MgZnO2 (magnesium zinc oxide) (space group P6_3mc), at 3 GPa by rigid-ion Morse (force field) → volume 12 Å^3/atom
Cd3SSe2 (space group P31m) by PET-MAD-S 1.6 (machine-learned potential) → volume 28 Å^3/atom
rock-salt RbH (space group Fm-3m) by PET-OMAD-S (machine-learned potential) → volume 26 Å^3/atom; vs measured: volume 27.50 Å³/atom (diffraction)
IrGe (iridium germanide) (space group P6_3/mmc) by DFT (LDA) → volume 16 Å^3/atom; vs measured: IrGe (Pnma): volume 15.37 Å³/atom (diffraction)
Ta4Al2CN (space group P-3m1) by TPSS → volume 14 Å^3/atom
MgTi2Ta intermetallic (space group Cmmm) by PET-MAD-S 1.6 (machine-learned potential) (remark: doubtful: it relaxed to a cell whose proportions differ from the given one's by over 8%) → volume 19 Å^3/atom
Ba2AuAs (space group R3m) by DFT-r2SCAN → volume 38 Å^3/atom
Li2BrClF8 (space group P-4) by DFT-r2SCAN → volume 15 Å^3/atom
YRu2P2 (yttrium ruthenium phosphide) (space group I4/mmm) by DFT-HSE06 → volume 15 Å^3/atom
Mg3PI3 (space group Pm) by PET-MAD-S 1.6+D3(BJ) (machine-learned potential) → volume 33 Å^3/atom
TiSiC2 (space group P3m1), at 3 GPa by DFT-PBEsol → volume 11 Å^3/atom
Li2AgBiCl6 (lithium silver bismuth chloride) (space group R3) by DFT-r2SCAN → volume 23 Å^3/atom
Ta2WNb3 (space group Amm2) by DFT-r2SCAN → volume 18 Å^3/atom
In3GaSe4 (indium gallium selenide) (space group R3m) by HSE06+D3(BJ) → volume 27 Å^3/atom
wurtzite ZnTe (space group P6_3mc) by MACE-MPA-0 (machine-learned potential) → volume 30 Å^3/atom; vs measured: volume 27.59 Å³/atom (diffraction)
Cs2Rb3H5 (cesium rubidium hydride) (space group C2/m) by DFT-r2SCAN → volume 30 Å^3/atom